First-principles data

With GGA-PBE, we obtain for W substituting for Ta in M'-YTaO4 (P2/c) (1 in 4) a net spin moment of the cell of 1 μB and a largest spin moment on one atom of 0.866 μB. Calculations on a neutral missing copper atom (v$_{\mathrm{Cu}}$) (site 2 of 4) in Cu$_{7}$InO$_{4}$ (No. 12) (24-atom cell) with GGA-PBEsol yield a mean outward shift of the defect site's first shell of neighbours of 0.051 Å and a largest shift of a host atom of 0.119 Å. With GGA-PBEsol, we obtain for SnGe2S4O2 (P1) an electron effective mass of 0.36 m_e. With r²SCAN, we obtain for HfSi5N8 (I-4) a computed widest gap near the Fermi level of 3.958 eV and a computed gap between filled and empty levels of 3.958 eV. Calculations on In$_{3}$PAsSb (010) (No. 8) (6.6 Å film) with GGA-PBE yield a surface energy of 0.47 J/m2. Calculations on Al$_{4}$Sb$_{3}$P (No. 215) with WC yield a highest zone-centre vibration of the computed cell of 366.7 cm⁻¹. With r²SCAN, we obtain for Sn$_{2}$Au (100) (No. 61) (6.9 Å film) a work function of 4.14 eV. With r²SCAN, we obtain for the (010) surface of marcasite-type FeP2 (Pnnm) (14.1 Å film) (remark: doubtful) an ionization potential of 5.41 eV. With GGA-PBEsol, we obtain for GeSi$_{3}$ (100) (No. 12) (6.3 Å film, hydrogen-capped) an electron affinity of 3.53 eV. Calculations on NbTiO$_{4}$ (100) (No. 119) (5.9 Å film) with GGA-PBE yield a mean distance to the nearest neighbour of 1.910 Å, a distance between the film's outermost nuclei of 4.786 Å and a shortest distance between two atoms of 1.809 Å. With HSE06, we obtain for 3R-molybdenum diselenide (No. 160) a computed band gap of 1.22 eV. When MoSe2 (3-layer polytype, R3m) is measured, the optical gap is 1.51 eV (nanostructure, 2 layers, photoluminescence). With PBEsol+D3(BJ), we obtain for an atomically thin sheet of antimony telluride (No. 166) (3 layers) an electron affinity of 4.20 eV.